DFT results

We ran PBE on PbAl2SnO6 [R32] and found that its near-Fermi-level density of states (DOS, window half-width ≈ 0.2 eV) is 0.064 states/eV per atom.

We ran MACE-MPA-0 (machine-learned potential) on TaNb3C2N2 [Pmm2] (-0.75% biaxial strain in the (100) plane) and found that its E_strained − E_unstrained is 2.221 meV/atom and its average of the two in-plane principal stresses (tension taken as positive) is -4.309 GPa.

When Ta2I2F11 [C2, No. 5] is calculated with r2SCAN+D3(BJ), the density ρ is 5.213 g/cm3, the mean NN distance is 1.998 Å, the lattice parameter β (conventional cell) is 108.5 ° and the mean Ta-site bond distance (CN = 6) is 1.919 Å.

We ran LDA on MoCu5 [R-3c] and found that its ΔEf is 0.29 eV/atom.

We ran MACE-MPA-0 (machine-learned potential) on LaY2N3 [P-3m1, No. 164] and found that its lowest optical phonon frequency at Γ (imaginary shown as negative) is 53.04 cm⁻¹.

We ran LDA on Sc2InGaO6 [R-3, No. 148] (R-3-ordered, unlike-pair fraction 100%) and found that its energy relative to the ordered R3 structure is 9.621 meV/atom.

Measurements on Si (diamond cubic, Fd-3m) find a highest zone-centre phonon of 520 cm⁻¹ (single crystal, micro-Raman). When open-framework silicon (Si24) is calculated with r2SCAN (remark: without LO-TO splitting), the highest-frequency Γ mode without LO–TO splitting is 535 cm⁻¹.

In experiments on Mn (I-43m), the volume is 12.21 Å³/atom (298 K, diffraction). When manganese (Mn) [Im-3m, No. 229] is calculated with MACE-MPA-0 (machine-learned potential), the atomic volume is 11.0 Å^3/atom.

We ran PBE on CdZn4Te5 [I-4m2] and found that its orientationally averaged effective hole mass (harmonic average) is 0.170 m_0.

We ran PBEsol on Al8As7Sb [Pm] (remark: doubtful) and found that its me* is 0.15 m_0.

When GaAlAsSb [P3m1, No. 156] ((0001) biaxial strain, ε = +1.6%) is calculated with PET-OMat-S (machine-learned potential), the E_strained − E_unstrained is 5.132 meV/atom and the average of the two in-plane principal stresses (tension taken as positive) is 1.873 GPa.

When MgB2TiO6 [R-3] is calculated with MACE-MPA-0 (machine-learned potential), the ΔEf is -2.84 eV/atom.

When Fe2Pt3Ni3 [P4mm, No. 99] ((001) biaxial strain, ε = +1%) is calculated with PBEsol, the near-Fermi-level density of states (DOS, window half-width ≈ 0.2 eV) is 0.948 states/eV per atom, the spin polarisation of the electronic states near the Fermi level is -53.54 %, the max. atomic spin moment ms is 3.039 μ_B, the E_strained − E_unstrained is 2.005 meV/atom and the average of the two in-plane principal stresses (tension taken as positive) is 2.661 GPa.

In experiments on Ga2AlN3 (alloy, P63mc), the band gap is 4.09 eV (film, photoluminescence peak). When Ga2AlN3 [P3m1, No. 156] is calculated with GW (G0W0 from PBEsol), the computed lowest direct bandgap is 3.840 eV.

We ran PBEsol on YAl3N4 [P3m1] and found that its orientationally averaged effective hole mass (harmonic average) is 0.787 m_0.

When Mn2PBr [R-3m, No. 166] is calculated with SevenNet-0 (machine-learned potential) (remark: not the ground state), the ΔEf is -0.26 eV/atom.

We ran PET-OMat-S (machine-learned potential) on Al3Nb3As8 [P-6, No. 174] and found that its lowest optical phonon frequency at Γ (imaginary shown as negative) is -119.9 cm⁻¹.

We ran PBEsol on AgCu2Ga [F-43m, No. 216] and found that its atomic volume is 13.6 Å^3/atom.

Experiment gives MgI2 (P-3m1) a volume of 34.18 Å³/atom (150 K, diffraction). When magnesium iodide (MgI2) [R-3m, No. 166] is calculated with r2SCAN+D4, the atomic volume is 34.9 Å^3/atom.

When Sc3InN4 [P4/mmm] (-1% uniaxial strain along [100]) is calculated with PBEsol, the atomic volume is 11.5 Å^3/atom.

We ran PBEsol on LuGa2AlO6 [R3, No. 146] and found that its θD^el is 528.3 K.

When AgAlTe2 [I-42d] (+1.6% biaxial strain in the (001) plane) is calculated with PBE+SOC, the orientationally averaged effective hole mass (harmonic average) is 0.180 m_0.

When platinum monoboride (PtB) [P63/mmc, No. 194] is calculated with r2SCAN+rVV10, the ΔEf is 0.20 eV/atom.

When HZO (HfZrO4) [I41/a, No. 88] ([001] axis strained uniaxially by -1.2%) is calculated with PBEsol, the mean transverse strain ε_trans is 0.136 %.

When WC-type vanadium nitride is calculated with r2SCAN+rVV10 (remark: doubtful), the near-Fermi-level density of states (DOS, window half-width ≈ 0.2 eV) is 0.119 states/eV per atom.

We ran PBEsol on Pb2NbSnO6 [P4mm, No. 99] and found that its density ρ is 8.274 g/cm3, its mean NN distance is 2.097 Å, its unit-cell parameter a is 4.029 Å, its cell length c is 8.926 Å and its mean Nb-site bond distance (CN = 6) is 2.031 Å.

We ran r2SCAN on hexagonal tantalum diboride and found that its c13 is 208.9 GPa, its c33 is 470.8 GPa, its c44 is 220.0 GPa, its VRH Poisson's ratio is 0.230, its isotropic aggregate VP is 6.960 km/s and its transverse elastic wave velocity in the polycrystal is 4.121 km/s.

When Cu2InAlSe4 [P-3m1] is calculated with r2SCAN, the ΔEf is -0.47 eV/atom.

When dhcp aluminum is calculated with SCAN, the near-Fermi-level density of states (DOS, window half-width ≈ 0.2 eV) is 0.387 states/eV per atom and the mean Fermi speed is 13.40 10⁵ m/s.

When Ag2CoSn [Fm-3m, No. 225] is calculated with MACE-MPA-0 (machine-learned potential), the atomic volume is 17.4 Å^3/atom.

We ran PBE+U on Al2VO5 [I41/amd, No. 141] and found that its atomic volume is 11.5 Å^3/atom.

We ran HSE06 on an atomically thin sheet of germanium selenide (GeSe) (remark: doubtful) and found that its E_vac − E_CBM is 3.05 eV.